{"formula": "trigonal Sc4In2O9", "sg": "No. 150", "xc": "hybrid DFT (HSE06)", "formation enthalpy [eV atom⁻¹]": -3.0}
{"formula": "hexagonal Mg2VN2F", "sg": "No. 194", "xc": "DFT (r2SCAN)", "volumetric mass density [g/cm³]": 4.14, "energy relative to competing phases [meV/atom]": 161, "E_coh per atom [eV atom⁻¹]": 4.73}
{"formula": "tetragonal ordered GaSb0.5P0.5", "sg": "No. 122", "xc": "r²SCAN+rVV10", "volumetric mass density [g/cm³]": 5.08, "energy relative to competing phases [meV/atom]": 34, "E_coh per atom [eV atom⁻¹]": 3.43}
{"formula": "hexagonal Cu2HfO3", "sg": "No. 185", "xc": "r²SCAN+U", "shear modulus of elasticity [GPa]": 29, "E-modulus [GPa]": 81}
{"formula": "rhombohedral KPt2S3", "sg": "No. 166", "xc": "optB86b-vdW", "average volume per atom [Å^3/atom]": 23, "experiment": "volume 22.63 Å³/atom (diffraction)"}
{"formula": "(1 1 0)-oriented chalcopyrite MgSiN2 surface", "xc": "r²SCAN+rVV10", "ionization potential [eV]": 5.5}
{"formula": "orthorhombic ordered K1.5Na0.5MgSiO4", "sg": "No. 29", "xc": "r²SCAN+rVV10", "average volume per atom [Å^3/atom]": 14}
{"formula": "(1 0 2)-oriented tetragonal SrAcGaTiO6 surface", "sg": "No. 131", "case": "different surface termination", "xc": "DFT (r2SCAN)", "remark": "may be polar", "surface energy γ [J m⁻²]": 2.0}
{"formula": "tetragonal Ba4YBi2SbO12", "sg": "No. 123", "xc": "the Bethe-Salpeter equation (on r²SCAN's bands, from G0W0's gap)", "theoretical excitation energy of the lowest bright exciton (using the G0W0 quasiparticle gap) [eV]": 2.14}
{"formula": "HfTiSn2O6", "sg": "R3m", "case": "gap: HSE06, wavelength: 589, thickness: 500", "xc": "r²SCAN with independent particles and HSE06's gap, where absorption reaches 1 per μm", "remark": "by direct transitions alone, 0.11 eV above the indirect gap", "E(α = 1 μm⁻¹) [eV]": 3.25}
{"formula": "tetragonal Ba2AgO4", "sg": "No. 139", "xc": "r²SCANh", "formation enthalpy [eV atom⁻¹]": -1.7}
{"formula": "La2SnTe7", "sg": "Cmmm", "xc": "DFT-PBEsol", "resistivity ρ at 300 K [μΩ cm]": 39}
{"formula": "trigonal AgCd7Ga27Al5N32", "sg": "No. 156", "xc": "DFT (r2SCAN)", "net spin moment [μ_B/atom]": 0.0}
{"formula": "Cu2V2O7", "sg": "Pnma", "case": "temperature: 300", "xc": "r²SCAN+U", "remark": "without scattering by spins", "largest eigenvalue of κ_lat (r2SCAN+U, phonon BTE, T = 300 K) [W m⁻¹ K⁻¹]": 1.77, "directionally averaged isotopically pure lattice thermal conductivity κ_lat at 300 K from the Boltzmann transport equation with r²SCAN+U [W m⁻¹ K⁻¹]": 1.72, "BTE-calculated LTC along the a axis at 300 K using r2SCAN+U [W m⁻¹ K⁻¹]": 1.60, "r2SCAN+U phonon thermal conductivity in the b direction at 300 K from the Boltzmann transport equation [W m⁻¹ K⁻¹]": 1.77, "c-axis lattice thermal conductivity at 300 K from the Boltzmann transport equation with r2SCAN+U [W m⁻¹ K⁻¹]": 1.76}
{"formula": "PaGe", "sg": "Fm-3m", "case": "spin-orbit: if heavy", "xc": "Eliashberg theory (on r²SCAN's linear response, with PBEsol's spin-orbit correction)", "r2SCAN-based isotropic Migdal–Eliashberg critical temperature corrected for spin-orbit interaction where applicable [K]": 0.0, "anisotropic Eliashberg T_c (r2SCAN, with any spin-orbit correction) [K]": 0.0, "electron-phonon mass enhancement parameter λ at the r2SCAN level, after any spin-orbit coupling correction": 0.17, "logarithmic average phonon frequency ω_log in r2SCAN, including any spin-orbit correction [meV]": 13.5, "electronic heat capacity coefficient calculated with r2SCAN, after any correction for spin-orbit interaction [mJ/(mol K²)]": 8.39, "electron–phonon coupling constant times mean square phonon energy (r2SCAN, including any spin–orbit correction) [meV²]": 41}
{"formula": "orthorhombic TmPdSn", "sg": "No. 62", "xc": "DFT (r2SCAN)", "second-largest principal plasma energy ħω_p as a fraction of the largest": 0.88, "solar absorptance of a flat surface [%]": 49, "T_vis (daylight, 10 nm thick film) [%]": 35, "plasmonic quality factor −ε_1/ε_2 at 633 nm": 0.00, "reflectance R at λ = 633 nm [%]": 51, "polarised reflectance contrast ΔR at 633 nm [points]": 17}
{"formula": "rhombohedral Ir4Ge3Sb6Te3", "sg": "No. 148", "case": "temperature: 300, doping: 20", "xc": "r²SCAN's bands with HSE06's correction to the gap (with spin-orbit coupling)", "theoretical signed energy gap E_g including SOC (negative for overlapping bands) [eV]": 0.98}
{"formula": "rhombohedral Ge2Te3", "sg": "No. 148", "case": "temperature: 300", "xc": "r²SCAN+D4", "lattice contribution to the c-axis thermal conductivity at 300 K from Boltzmann transport theory at the r2SCAN level [W m⁻¹ K⁻¹]": 0.29}
{"formula": "tetragonal NbNF", "sg": "No. 109", "xc": "DFT (r2SCAN)", "largest local moment [Bohr magnetons]": 0.44, "saturation magnetic polarisation J_s [T]": 0.27, "magnetic energy difference ΔE = E_other − E_FM (lowest-energy other order) [meV per magnetic atom]": 11}
{"formula": "monoclinic ordered Cs2Hg1.5Cd1.5Te3S", "sg": "No. 5", "case": "without spin polarization", "xc": "DFT (r2SCAN)", "theoretical band gap [eV]": 1.7}
{"formula": "Na4Li8Sn3Sb", "sg": "I4/mmm", "xc": "DFT (r2SCAN)", "average volume per atom [Å^3/atom]": 20}
{"formula": "orthorhombic CaDy2Ta2WN6", "sg": "No. 62", "xc": "DFT (r2SCAN)", "average volume per atom [Å^3/atom]": 12}
{"formula": "tetragonal Pd5TlAs", "sg": "No. 123", "xc": "DFT (r2SCAN)", "resistivity ρ at 300 K [μΩ cm]": 15}
{"formula": "MgMnGe2O6", "sg": "R3", "xc": "r²SCAN+U", "B_0 [GPa]": 185}